{"compound": "monoclinic BaCuB2O5", "space_group": "#5", "system": "neutral native oxygen interstitial, 27-atom host supercell, chemical potentials taken from the elemental phases", "method": "optB88-vdW", "remark": "doubtful: it includes the strain energy of another functional's geometry", "defect formation energy [eV]": 0.48}
{"compound": "rhombohedral ZnInAlO4", "space_group": "#160", "system": "(11-20) facet, 8.2 Å slab", "method": "WC", "calculated electronic band gap [eV]": 1.65}
{"compound": "Ti2Co3Al3", "space_group": "R3m", "system": "(11-20) surface, 4.1 Å film", "method": "r²SCAN", "remark": "doubtful: it includes the strain energy of another functional's geometry", "γ_surf [J m-2]": 1.53}
{"compound": "orthorhombic HfZr2AlC4", "space_group": "#47", "system": "neutral aluminum antisite on the hafnium site, 32 atoms per supercell", "method": "r²SCAN", "mean radial shift ⟨Δr⟩ of the defect's first neighbours (negative if inward) [Å]": -0.011, "greatest distance moved by any host atom [Å]": 0.025}
{"compound": "trigonal Ga2BAl3As6", "space_group": "#157", "method": "mBJ", "directional harmonic mean hole mass ⟨1/m_h*⟩⁻¹ [m0]": 0.281}
{"compound": "Au", "space_group": "Fm-3m", "experiment": "volume = 16.96 Å³/atom (diffraction)", "method": "r²SCAN", "cell volume per atom [A^3/atom]": 17.6}
{"compound": "GaAlS3", "space_group": "R3c", "system": "neutral S vacancy, 40-atom cell", "method": "LDA", "calculated widest band gap in the vicinity of the Fermi level [eV]": 1.434, "calculated highest occupied to lowest unoccupied eigenvalue gap [eV]": 1.434}
{"compound": "hexagonal BaAgAs", "space_group": "#194", "method": "HSE06+D3(BJ)", "calculated smallest direct gap [eV]": 0.647}
{"compound": "orthorhombic VNbO4", "space_group": "#51", "method": "GGA-PBEsol", "E_f [eV/atom]": -2.47}
{"compound": "rhombohedral InGaAsSb", "space_group": "#160", "system": "(11-20) facet, 8.6 Å slab", "method": "GGA-PBE", "ionization energy [eV]": 4.60}
{"compound": "tetragonal SrCa2PbO", "space_group": "#123", "method": "WC", "bulk modulus B [GPa]": 55}
{"compound": "fluorite CdF2", "space_group": "#225", "system": "(110) facet, 9.5 Å slab", "method": "PET-MAD-S 1.6 (machine-learned potential)", "γ_surf [J m-2]": 0.73}
{"compound": "orthorhombic SnSi2Ge3", "space_group": "#44", "method": "GGA-PBE", "cell volume per atom [A^3/atom]": 24.5}
{"compound": "LiPd7", "space_group": "Fm-3m", "system": "neutral Pd vacancy (next to 12 Pd), 32-atom cell", "method": "GGA-PBEsol", "electronic DOS in a window of about ±0.4 eV centered on the Fermi energy [states/eV per atom]": 1.110}
{"compound": "Zn4Te3Se", "space_group": "P-43m", "method": "MACE-MPA-0 (machine-learned potential)", "cell volume per atom [A^3/atom]": 28.3}
{"compound": "trigonal AuCu2", "space_group": "#164", "system": "(11-20) facet, 4.1 Å slab", "method": "PBE+D3(BJ)", "calculated electronic band gap [eV]": 0.00}
{"compound": "body-centered tetragonal ZnO", "system": "phosphorus dopant on an oxygen site, 1 out of 16", "method": "GGA-PBEsol", "ΔE_sub [eV]": 4.75}
{"compound": "monoclinic GeSi2N4", "space_group": "#6", "system": "neutral missing nitrogen atom (site 6 of 8), 28 atoms per supercell", "method": "PBE0", "remark": "doubtful: the run may have ended in a false, metastable or unconverged electronic or spin state", "calculated widest band gap in the vicinity of the Fermi level [eV]": 1.531, "calculated highest occupied to lowest unoccupied eigenvalue gap [eV]": 0.000, "cell spin magnetic moment [Bohr magnetons]": 0.250, "maximum local spin moment [Bohr magnetons]": 0.060}
{"compound": "orthorhombic PdAu2", "space_group": "#63", "method": "PET-OMat-S (machine-learned potential)", "cell volume per atom [A^3/atom]": 17.0}
{"compound": "GeCu2O4", "space_group": "Fddd", "system": "Al substituting for Ge, 1 in 4", "method": "GGA-PBEsol", "ΔE_sub [eV]": -2.48}
{"compound": "ferroelectric LiTaO3", "system": "(11-20) facet, 5.2 Å slab", "method": "SevenNet-0 (machine-learned potential)", "γ_surf [J m-2]": 0.94}
{"compound": "hexagonal ZrSiC2", "space_group": "#186", "method": "GGA-PBEsol", "E_f [eV/atom]": 0.02}
{"compound": "trigonal Ti2TaW3", "space_group": "#156", "system": "(11-20) facet, 4.5 Å slab", "method": "LDA", "remark": "doubtful: it includes the strain energy of another functional's geometry", "γ_surf [J m-2]": 3.02}
{"compound": "α-quartz SiO2", "space_group": "#154", "system": "(0001) facet, 9.2 Å slab", "experiment": "SiO2 (quartz, P3121): mean surface energy = 0.78 J/m² (powder)", "method": "GGA-PBEsol", "remark": "doubtful: it includes the strain energy of another functional's geometry", "γ_surf [J m-2]": 2.35}
{"compound": "rhombohedral TaNbCN", "space_group": "#166", "system": "(11-20) facet, 6.3 Å slab", "method": "GGA-PBEsol", "workfunction [eV]": 3.91}
{"compound": "η-AuSn4", "space_group": "#68", "experiment": "AuSn4 (Aea2): volume = 24.84 Å³/atom (diffraction)", "method": "r²SCAN", "cell volume per atom [A^3/atom]": 25.5}
{"compound": "rutile HfO2", "experiment": "HfO2 (monoclinic, P21/c): formation enthalpy = -1145 kJ/mol", "method": "SevenNet-l3i5 (machine-learned potential)", "E_f [eV/atom]": -3.53}
{"compound": "InGaBiI", "space_group": "P63mc", "method": "GGA-PBE", "E_f [eV/atom]": -0.12}
{"compound": "hexagonal Ti4CoAlN2", "space_group": "#187", "system": "(11-20) facet, 5.9 Å slab", "method": "GGA-PBEsol", "⟨d_NN⟩ [Å]": 2.110, "distance between the top and bottom atomic planes of the slab [Å]": 4.361, "min. internuclear distance [Å]": 1.909}
{"compound": "rhombohedral In3GaSbP3", "space_group": "#160", "method": "GGA-PBE", "ρ [g/cm³]": 4.788, "⟨d_NN⟩ [Å]": 2.529, "cell parameter a [Å]": 8.490, "lattice parameter c [Å]": 10.48, "mean In–neighbor distance (4 nearest neighbors) [Å]": 2.647, "mean Ga–neighbor distance (4 nearest neighbors) [Å]": 2.499}
{"compound": "rhombohedral ordered GaSe0.5S0.5", "space_group": "#160", "system": "tellurium dopant on a sulfur site, 1 out of 7", "method": "HSE06@PBE", "calculated widest band gap in the vicinity of the Fermi level [eV]": 1.795, "calculated highest occupied to lowest unoccupied eigenvalue gap [eV]": 1.795}
{"compound": "AlBN2", "space_group": "Cm", "system": "(010) surface, 4.1 Å film", "method": "optB88-vdW", "remark": "doubtful: it includes the strain energy of another functional's geometry", "γ_surf [J m-2]": 2.23}